| formula | space group | system | functional | remark | result | observed |
|---|---|---|---|---|---|---|
| Rb3CsCl3I | Pm-3m | Te atom occupying an I lattice site (TeI), 1 in every 4 substituted | RPBE | doubtful: it includes the strain energy of another functional's geometry | substitutional energy 2.68 eV | - |
| C15 NaPt2 | Fd-3m | Ti substituting for Na, 1 in 8 | PBE | doubtful | substitutional energy -0.45 eV | - |
| zinc-blende GaN | F-43m | (110) surface, 7.9 Å film | PBEsol+D3 | doubtful: it includes the strain energy of another functional's geometry | E_surf 2.29 J/m² | - |
| YNiRh4 | Cmmm | - | SevenNet-l3i5 (machine-learned potential) | - | Debye temperature from elastic constants 338.7 K | - |
| CuSc (010) surface | Cmcm | 9.9-Å-thick slab | PBEsol | - | calculated VBM–CBM gap 0.00 eV | bulk CuSc (CsCl type, Pm-3m): band gap 0 eV (a metal, no gap) |
| IrSbTe | Pca21 | - | PET-OMAD-S+D3(BJ) (machine-learned potential) | - | enthalpy of formation -0.42 eV/atom | - |
| In6PNAs2Sb2 | Cm | - | LDA | doubtful: it includes the strain energy of another functional's geometry | enthalpy of formation -0.04 eV/atom | - |
| Ga6Te3Se2S | - | sheet | r2SCAN | doubtful: the cell and its end members may not have kept one structure | mixing energy relative to isostructural Ga2TeSe and Ga2TeS sheets -1.840 meV atom⁻¹ | - |
| vacancy-ordered double perovskite Rb2SnBr6 | Fm-3m | (111) surface, 19.1 Å film | PBE | - | conduction band minimum below the vacuum level 4.93 eV | - |
| Bi2O2Te | I4/mmm | (101) surface, 3.8 Å film | PBE | - | mean nearest-neighbour (NN) spacing 2.326 angstrom; z_max − z_min of the slab's atomic positions 1.947 angstrom; shortest interatomic distance d_min 2.124 angstrom | - |
| Hf3As2S3 | P-62m | - | optB88-vdW | doubtful: the average over energy may be far from the value at the Fermi level itself, and can even change the other way | average DOS within approximately ±0.4 eV of the Fermi level 0.177 states/eV per atom | - |
| LiPd2Cu | Fm-3m | (110) surface, 10.6 Å film | PET-MAD-S 1.6 (machine-learned potential) | - | E_surf 1.41 J/m² | - |
| Ni2Cu3Au3 | P2/m | - | LDA | - | calculated VBM–CBM gap 0.00 eV | - |
| Sn3S2 | P2_1/m | 2D sheet, 1-layer | rev-vdW-DF2 | - | enthalpy of formation -0.22 eV/atom | - |
| Ag6AlBi | Pmm2 | Si atom occupying an Al lattice site (SiAl), 1 in every 4 substituted | MACE-MPA-0 (machine-learned potential) | - | substitutional energy 0.95 eV | - |
| Y2TaNbO8 | C222 | - | PBEsol | - | enthalpy of formation -3.20 eV/atom | - |
| ScAl3Ga4S12 | R3 | - | mBJ | - | directional harmonic mean hole mass ⟨1/mh*⟩⁻¹ 1.306 m_e | - |
| indium (10-11) surface | R-3m | 14.4-Å-thick slab | PBE | doubtful | average DOS within approximately ±0.2 eV of the Fermi level 0.568 states/eV per atom | - |
| Zn5CdSe3Te3 | P31m | - | PBEsol | - | crystallographic density Dx 5.637 g cm⁻³; mean nearest-neighbour (NN) spacing 2.506 angstrom; cell parameter a 7.246 angstrom; length of lattice vector c 6.860 angstrom; average distance from Cd to its 4 nearest neighbors 2.705 angstrom; average distance from Zn to its 4 nearest neighbors 2.541 angstrom | - |
| TiBrCl (100) surface | P4/nmm | 6.9-Å-thick slab | PBEsol | - | largest on-site spin moment 1.649 μ_B | - |
| TaNbO5 | P21/m | (010) surface, 5.7 Å film | CHGNet 0.3.0+D3(BJ) (machine-learned potential) | - | E_surf 0.66 J/m² | - |
| RuNi2AgAl4 | R-3m | neutral Ni vacancy defect (VNi), 32-atom supercell, elemental reference states | PBE | - | defect formation enthalpy ΔHf 1.29 eV | - |
| Ta3NbAs3P | C2 | - | PET-MAD-S 1.6 (machine-learned potential) | - | aggregate shear-wave velocity VS 2.991 km/s; Debye temperature from elastic constants 384.6 K | - |
| polar orthorhombic zirconia (100) surface | - | 5.3-Å-thick slab | PBEsol | - | calculated direct band gap 3.673 eV | bulk ZrO2 (monoclinic, P21/c): smallest direct gap 5.3 eV (electron energy loss spectroscopy) |
| monoclinic lanthanum tantalate | - | Mo atom occupying a Ta lattice site (MoTa), 1 in every 4 substituted | PBE | - | cell parameter a 7.748 angstrom; cell parameter along the b axis 5.567 angstrom; length of lattice vector c 7.861 angstrom; average distance from the dopant site to its 6 nearest neighbors 1.992 angstrom; lattice volume change on a per-atom basis -0.397 % | - |
| cubic strontium disilicide (001) surface | - | 4.9-Å-thick slab | r2SCAN+D3(BJ) | - | workfunction 3.33 eV | - |
| magnesium titanate | - | As atom occupying an O lattice site (AsO) in a sheet, 1 in every 18 substituted | r2SCAN | - | total spin moment per cell 1 μ_B; largest on-site spin moment 0.382 μ_B | - |
| GaAlP2 (11-20) surface | R3m | 3.9-Å-thick slab | PET-MAD-S 1.6 (machine-learned potential) | - | E_surf 0.77 J/m² | - |
| RbZn4As3 | P4/mmm | neutral Zn vacancy, 32-atom cell | LDA | - | calculated HOMO-LUMO gap 0.000 eV | - |
| zinc telluride | - | (10-10)-oriented film, about 11 Å thick, with oxygen in place of the outermost tellurium | PBEsol | - | conduction band minimum below the vacuum level 4.44 eV | - |
| Zr3HfCr2N6 | P-62m | - | PBEsol | - | magnetization M 0.19 μB per atom | - |
| boron phosphide | P-6m2 | neutral interstitial B (B_i), P-rich environment, 36 atoms per supercell | rev-vdW-DF2 | - | defect formation enthalpy ΔHf 2.34 eV | - |